Calculated properties

[r2SCAN meta-GGA] Ta5Se4 [I4/m, No. 87]: shear modulus = 57 GPa, Young's modulus = 151 GPa
[G0W0 with spin-orbit coupling] ordered Mg0.75Cd0.25Se [Pmn2_1, No. 31]: computed band gap = 3.76 eV
[r2SCAN meta-GGA] η-Zr3V3N: density = 6.48 g/cm³, energy above competing phases = 16 meV/atom, cohesive energy = 5.70 eV/atom, states at Fermi level = 0.81 per eV per atom
[r2SCAN meta-GGA] Sr7In3N2 [Cmmm], (151) surface: work function = 2.96 eV
[r2SCAN meta-GGA] ZrWTc2 [Fm-3m, No. 225]: bulk modulus = 251 GPa
[r2SCAN+U] CeMn3Cr4O12 [Im-3]: largest atomic moment = 3.44 μB, magnetisation = 1.32 T, lead of parallel spins over the best other order = -10 meV per magnetic atom
[r2SCAN meta-GGA] Cu3TaTe2Se2 [Cmm2, No. 35], (001) facet: surface energy = 0.43 J/m2
[r2SCAN+U] BaMo4O8(PO4)2 [I-42m, No. 121]: energy of formation = -2.29 eV/atom
[r2SCAN meta-GGA] Mg2ZnSe2S [Cc]: density = 3.54 g/cm³, energy above competing phases = 39 meV/atom, cohesive energy = 3.44 eV/atom
[r2SCAN meta-GGA] CeIrGe3 [I4mm]: energy of formation = -0.73 eV/atom
[r2SCAN meta-GGA] BaPd4Ag8 [I4/mmm]: net moment = 0.00 μB/atom
[r2SCAN+rVV10] KSb2Se4 [P-1], (011) surface: surface energy = 0.26 J/m2
[Boltzmann equation in r2SCAN] BaSr2AlO4F [I4/mcm, No. 140]: mean lattice thermal conductivity at 300 K by the Boltzmann equation in r2SCAN = 3.45 W/(m K), lattice thermal conductivity in its worst direction at 300 K by the Boltzmann equation in r2SCAN = 3.42 W/(m K), ratio of the best direction's lattice thermal conductivity to the worst's at 300 K by the Boltzmann equation in r2SCAN = 1.03, mean width of the phonons, as a share of their frequency, at 300 K by the Boltzmann equation in r2SCAN = 2.11 %, share of the lattice thermal conductivity that is tunnelling between modes at 300 K by the Boltzmann equation in r2SCAN = 9.39 %
[Boltzmann equation in r2SCAN+rVV10, with Sr's mass set to 175] SrAs2O6 [P6_3/mcm, No. 193], temperature: 300, mass of: Sr, mass: 175.0: mean lattice thermal conductivity at 300 K by the Boltzmann equation in r2SCAN, with one element's mass changed = 13.64 W/(m K), lattice thermal conductivity in its best direction at 300 K by the Boltzmann equation in r2SCAN, with one element's mass changed = 16.65 W/(m K), lattice thermal conductivity in its worst direction at 300 K by the Boltzmann equation in r2SCAN, with one element's mass changed = 7.60 W/(m K), ratio of the best direction's lattice thermal conductivity to the worst's at 300 K by the Boltzmann equation in r2SCAN, with one element's mass changed = 2.19, mean lattice thermal conductivity with one isotope of each element at 300 K by the Boltzmann equation in r2SCAN, with one element's mass changed = 13.71 W/(m K), mean width of the phonons, as a share of their frequency, at 300 K by the Boltzmann equation in r2SCAN, with one element's mass changed = 0.87 %
[r2SCAN+rVV10] PtSbTe [P2_13, No. 198]: density = 10.40 g/cm³, energy above competing phases = 49 meV/atom, cohesive energy = 4.24 eV/atom, states at Fermi level = 0.43 per eV per atom
[r2SCAN meta-GGA] MgMn2 [P6_3/mmc, No. 194]: energy of formation = 0.04 eV/atom
[r2SCAN meta-GGA] Fe5Cu4 [I4/mmm, No. 139]: volume = 11.8 Å³/atom
[DFT (PBEsol)] Sc2CoIn [P4/mmm, No. 123] (remark: the magnetic order is undecided): largest atomic moment = 0.71 μB, magnetisation = 0.08 T, size of the spin polarisation at Fermi level = 16 %, lead of parallel spins over the best other order = 4 meV per magnetic atom
[r2SCAN+rVV10] TaCo3Ga2 [P-3m1, No. 164]: shear modulus = 99 GPa, Young's modulus = 256 GPa
[HSE06 hybrid DFT] ordered Cd0.8Zn0.2O [I-4, No. 82]: computed band gap = 1.14 eV; vs observed: Cd0.8Zn0.2O (alloy, Fm-3m): optical gap 2.52 eV (film, Optical gap)
[r2SCAN meta-GGA] rutile tantalum dioxide: root-mean-square Fermi velocity = 5.50 10⁵ m/s, plasma frequency along a = 2.98 eV, plasma frequency along b = 2.98 eV, plasma frequency along c = 7.62 eV
[r2SCAN meta-GGA] Y2AsBr2 [P-3m1, No. 164]: energy of formation = -1.97 eV/atom
[optB86b-vdW] Ca3SnSe4 [P4/mmm, No. 123]: volume = 26.2 Å³/atom
[r2SCAN meta-GGA] SnSb2Te3 [P3m1, No. 156]: bulk modulus = 27 GPa
[Boltzmann equation in r2SCAN] Bi4MgO9 [P2/c, No. 13]: mean width of the phonons, as a share of their frequency, in r2SCAN at 300 K = 10.3 %
[r2SCAN meta-GGA] perovskite lanthanum scandate, (101) facet: surface energy = 1.42 J/m2
[AMSET without the carriers' screening of phonons (r2SCAN's bands fitted to HSE06's, with spin-orbit coupling)] half-Heusler ScNiSb [F-43m]: share of polar phonons in the pure crystal's scattering of electrons at 600 K = 97 %, ratio of the best axis's peak power factor with electrons at 600 K by AMSET to the worst axis's at that doping = 1.0, peak power factor with electrons at 600 K by AMSET along the best axis = 101.8 μW/(cm K²), conductivity with 10¹⁹ electrons per cm³ at 600 K by AMSET = 122 S/cm, mobility with 10¹⁹ electrons per cm³ at 600 K by AMSET = 64 cm²/(V s)
[r2SCAN+rVV10] Zr2Se2S [R-3m]: energy of formation = -1.64 eV/atom
[r2SCANh] Cu2ZnSiSe3S [Cm]: computed band gap = 1.71 eV
[HSE06 hybrid DFT] sodium ditungstate [P-1, No. 2]: computed least direct gap = 4.95 eV
[Meep, on r2SCAN with the gap of HSE06] ordered Rb1.5Na0.5RuO4 [P-3m1, No. 164]: wire-grid extinction ratio at 365 nm = 1.7 dB, wire-grid transmittance at 365 nm = 90 %
[r2SCAN+rVV10] LuBiTe3 [R3m, No. 160]: volume = 33.6 Å³/atom